Simulation summary

Rh4NiAg5 in P3m1 by r2SCAN meta-GGA → theoretical band gap 0.00 eV
C14H8S2 in P21/c by HSE06+D3 → theoretical band gap 3.48 eV; vs experimental value: optical gap 3.25 eV (powder, absorption edge in diffuse reflectance)
AsI2 in P-1 by DFT-LDA → theoretical band gap 0.95 eV
VCo in Pm-3m, -1.5% uniaxial strain along [111] by WC → theoretical band gap 0.00 eV
ZnHg2Te3 in Cmc21, on the lattice of CdHg2Te3 by r2SCAN meta-GGA → theoretical band gap 0.00 eV
Mg3OSe2 in Immm by DD-RSH-CAM → theoretical band gap 2.37 eV
InGaSSe in P3m1 by HSE06+D3(BJ) → theoretical band gap 1.19 eV
LaScO3 in P2/c by DFT (PBEsol) → theoretical band gap 3.37 eV; vs experimental value: LaScO3 (Pnma): band gap 6.0 eV (onset of optical conductivity)
BaMgIn3 in I-4m2, -0.75% uniaxial strain along [100] by DFT (PBEsol) → theoretical band gap 0.00 eV
Li2AlH5 in P4/mmm by HSE06 hybrid DFT → theoretical band gap 2.41 eV
Nb2Sn3S10 in C2/m, +1.5% shear strain between [010] and [100] by optB88-vdW (remark: doubtful: the cells may differ in a second way, such as a distortion that only some of them made, so their differences needn't come from the stated change) → theoretical band gap 0.43 eV
Ga3Al5PAs7 in R3m, at 3 GPa by PBEsol+D3 → theoretical band gap 1.18 eV
Sn3As2Se6 in P-31m by HSE06 hybrid DFT → theoretical band gap 0.00 eV
CsHS in P21/m by vdW-DF2 → theoretical band gap 2.77 eV
W3MoO12 in I4mm, +1.2% uniaxial strain along [100] by evGW0@r2SCAN → theoretical band gap 1.15 eV
hexagonal ZnTe in P63mc by optB88-vdW → theoretical band gap 0.93 eV; vs experimental value: ZnTe (P63mc): band gap 2.3 eV (nanostructure, micro-photoluminescence of single nanowires at room temperature)